Simulation summary

| Formula | Symmetry | Case | Functional | Cell volume per atom [Å³/atom] | measured |
|---|---|---|---|---|---|
| SrCaCo<sub>2</sub>O<sub>4</sub> | I4/mmm, #139 | (110) plane strained biaxially by +1.5% | MACE-MPA-0 (machine-learned potential) | 13.3 | - |
| tetratantalum hafnium pentacarbide | R-3m, #166 | (0001) plane strained biaxially by -1% | PBEsol | 11.0 | - |
| SnO2 | P6222 | - | r2SCAN+D3(BJ) | 22.6 | SnO2 (P42/mnm): volume = 11.92 Å³/atom (diffraction) |
| B-tantalum(V) oxide | C2/c, #15 | (001) plane strained biaxially by +2.4% | PBEsol | 12.4 | unstrained Ta2O5 (Pmmm): volume = 12.73 Å³/atom (diffraction) |
| rock-salt silver(I) chloride | - | - | PBE | 22.3 | volume = 21.33 Å³/atom (diffraction) |
| PtIrGeSi | Pmn21 | - | PET-OMat-S (machine-learned potential) | 15.6 | - |
| TiMoAlC | P-6m2 | at 8 GPa | PBEsol | 12.7 | - |
| ZrSi<sub>2</sub>O<sub>6</sub> | C222, #21 | (001) plane strained biaxially by -1.2% | LDA | 16.8 | - |